Crystal  Symmetry  System  Functional  Remark  Result  measured
MoSSe  P-6m2, no. 187  neutral selenium-on-sulfur antisite (Se_S), 24-atom cell, μi = μi(pure element)  optB88-vdW  -  ΔEf 0.54 eV  -
AlInN2  I-42d, no. 122  neutral aluminum-on-indium antisite (Al_In), 32-atom cell, μi = μi(pure element)  SevenNet-l3i5 (machine-learned potential)  -  ΔEf -2.45 eV  -
Zr2OsCu  P4/mmm  (110) surface, 9.2 Å film  DFT-PBEsol  -  near-Fermi-level density of states (DOS, window half-width ≈ 0.2 eV) 0.782 states/eV per atom  -
In2PSb  R3m, no. 160  sulfur-on-antimony substitution (S_Sb), 1-in-7 replacement  DFT-PBE  doubtful: it includes the strain energy of another functional's geometry  substitution energy -0.68 eV  -
CrMo3N4  P-6m2, no. 187  -  DFT-PBE  doubtful  bulk modulus B 346 GPa  -
La2CdSi  Amm2  (010) surface, 4.5 Å film  DFT (LDA)  -  near-Fermi-level density of states (DOS, window half-width ≈ 0.2 eV) 1.170 states/eV per atom  -
ZrHfS4 (010)  P2_1/m, no. 11  5.6 Å thin film  DFT-PBEsol  -  mean nearest-neighbour distance 2.477 Å; slab thickness between the outermost nuclei 4.321 Å; minimum nearest-neighbour distance 2.409 Å  -
Sb4S3SeTe2  -  sheet  HSEsol  -  calculated largest energy gap near the Fermi level 1.059 eV; calculated occupied-unoccupied gap 1.059 eV  -
GaIn2P2As  P3m1, no. 156  germanium-on-arsenic substitution (Ge_As), 1-in-4 replacement  PW91  doubtful  net spin magnetic moment per cell 0.000 Bohr magnetons; highest spin moment of any atom 0.000 Bohr magnetons  -
Al2GaIn2P5  R3m, no. 160  -  DFT-PBEsol  -  formation enthalpy -0.37 eV atom⁻¹  -
KSbS2  C2/c  (001) surface, 11.9 Å film  HSE06@PBE  -  calculated minimum vertical band gap 2.166 eV  bulk KSbS2 (C2/c): band gap = 1.67 eV (polycrystal, 300 K, database entry flagged as not calculated)
ZrHfN2  P-3m1, no. 164  tantalum-on-hafnium substitution (Ta_Hf) (site 1 of 2), Ta doping level: 16.7%  DFT-PBEsol  -  near-Fermi-level density of states (DOS, window half-width ≈ 0.4 eV) 0.329 states/eV per atom  -